Benchmark for FeB2 (P6/mmm)

### Volume
| source | value | notes |
|---|---|---|
| optB88-vdW | 7.399 Å³/atom | calculated |
| OFR2 | 7.151 Å³/atom | calculated |
| SevenNet-0 (machine-learned potential) | 7.184 Å³/atom | calculated |
| rVV10 | 7.31 Å³/atom | calculated |
| r2SCAN meta-GGA | 7.51 Å³/atom | calculated |
| PET-OMat-S (machine-learned potential) | 7.283 Å³/atom | calculated |
| MACE-MPA-0 (machine-learned potential) | 7.074 Å³/atom | calculated |
| DFT-LDA | 6.813 Å³/atom | calculated |
| DFT (PBEsol) | 7.054 Å³/atom | calculated |
| SevenNet-l3i5 (machine-learned potential) | 7.249 Å³/atom | calculated |
| CHGNet 0.3.0 (machine-learned potential) | 7.29 Å³/atom | calculated |
| WC | 7.152 Å³/atom | calculated |
| lab | 8.12 Å³/atom | diffraction |

### Lattice constant c
| source | value | notes |
|---|---|---|
| DFT (PBEsol) | 2.655 Å | calculated |
| lab | 3.035 Å | diffraction |

### Lattice constant a
| source | value | notes |
|---|---|---|
| DFT (PBEsol) | 3.033 Å | calculated |
| lab | 3.045 Å | diffraction |